Computed values

PBE0 predicts that Cu3In2AlO6 (C2/m) has a calculated direct gap E_g,dir of 2.731 eV.

r²SCAN+rVV10 predicts that GeO (P4/nmm) (at 1 GPa) has a calculated direct gap E_g,dir of 2.184 eV.

GLLB-SC gives ordered Cd0.25Zn0.75Te (Cm) a calculated direct gap E_g,dir of 1.752 eV.

PBEsol+D3(BJ) predicts that ordered GaTe0.5Se0.5 (P6_3mc) has a calculated direct gap E_g,dir of 0.261 eV. Experimentally, GaTe0.5Se0.5 (alloy, monoclinic, C2/m) has a band gap of 1.8 eV (nanostructure, photoluminescence).

PBEsol predicts that Th2N2Te (I4/mmm) has a calculated direct gap E_g,dir of 1.511 eV.

HSE06@PBE gives ZrSiO4 (Fmmm) a calculated direct gap E_g,dir of 5.951 eV.

PBE gives jadeite (NaAlSi2O6) (C2/c) (+0.75% biaxial strain in the (001) plane) a calculated direct gap E_g,dir of 5.144 eV.

PBEsol predicts that cotunnite (lead(II) chloride) (Pnma) has a calculated direct gap E_g,dir of 3.798 eV. Experiment gives PbCl2 (Pnma) a band gap of 4.88 eV (orthorhombic, 298 K).

r²SCAN+rVV10 predicts that Pb3SeO6 (Cmcm) has a calculated direct gap E_g,dir of 2.431 eV.

HSE06@PBE predicts that ordered Sn0.5Si0.5O2 (Cc) (ε_[010] = +1.2%, uniaxial) has a calculated direct gap E_g,dir of 5.089 eV.

GW (G₀W₀@PBE) gives rock-salt NaF (Fm-3m) a calculated direct gap E_g,dir of 10.66 eV. Measurements on it find a band gap of 11.9 eV.

revTPSS gives KLaZr2O6 (I-42m) a calculated direct gap E_g,dir of 3.753 eV.

HSE06@PBE gives Cd2Zn2S3Se (P3m1) (ε_[0001] = +1.5%, uniaxial) a calculated direct gap E_g,dir of 2.099 eV.

HSE06@PBE gives Al2CS (R3m) ((0001)-plane biaxial strain: -1.2%) a calculated direct gap E_g,dir of 2.730 eV.

PBE+U predicts that Ta3VO10 (Pm) has a calculated direct gap E_g,dir of 1.919 eV.

PBE gives BaCaTi2O6 (Fm-3m) a calculated direct gap E_g,dir of 1.813 eV.